Computed values

CaPbFe2O6 (C2/m) by r2SCAN+rVV10 → crystal density 5.50 g/cm^3, signed distance to the hull of all other phases (positive above) 181 meV per atom, crystal binding energy relative to isolated atoms 4.94 eV atom⁻¹
NaLiSb₂O₄ (Pc, no. 7) by DFT (r2SCAN) → net magnetization 0.00 μB/atom
Cs₂Sr(O₂)₂ (I-42d, no. 122) by PET-MAD, harmonic (on a structure that the potential relaxed and DFT didn't) → lowest Γ-point optical phonon frequency from a machine-learned potential (negative if imaginary) 43 cm⁻¹, MLIP highest zone-center phonon frequency without the non-analytical correction 828 cm⁻¹, MLIP-predicted frequency of the softest cell-doubling mode (negative for an unstable mode) 40 cm⁻¹, most negative phonon frequency (MLIP, 0 if no imaginary modes) 0 cm⁻¹, maximum phonon frequency (machine-learning potential) 832 cm⁻¹, first moment of the normalised phonon DOS from a machine-learned potential 234 cm⁻¹
NiHf2Te2 (I4/mmm) by r2SCAN+rVV10 → crystal density 9.93 g/cm^3, crystal binding energy relative to isolated atoms 5.20 eV atom⁻¹, DOS(E_F) 0.552 per eV per atom
BaGdLuO₄ (Cmcm, no. 63) by DFT (r2SCAN) → formation energy per atom -3.49 eV atom⁻¹
ordered Hf₀.₅Zr₀.₅O₂ (I4₁md, no. 109) by r2SCANh → calculated bandgap energy 5.26 eV
K₂ZnCl₂F₂ (I4/mmm, no. 139) by DD-r2SCANH with spin-orbit coupling → offset of the lowest direct gap above the band gap computed with DD-r²SCANH 0.00 eV
Na₂CaO₂ (Pbcn, no. 60) by DFT (r2SCAN) → crystal density 2.58 g/cm^3, signed distance to the hull of all other phases (positive above) 138 meV per atom, crystal binding energy relative to isolated atoms 3.95 eV atom⁻¹
NiSc₂TiO₆ (R3, no. 146) by r2SCAN+U → calculated minimum direct band gap 3.46 eV
TlAgI₂ (I4/mcm, no. 140) by r2SCAN+rVV10 → average volume per atom 32.9 Å3/atom; vs measured: volume = 33.30 Å³/atom (diffraction)
Sr5Mn2O9 (Imm2) by r2SCAN+U → net magnetization 0.00 μB/atom
KLiMn₂P₂ (P4/nmm, no. 129) by DFT (r2SCAN) → calculated bandgap energy 0.93 eV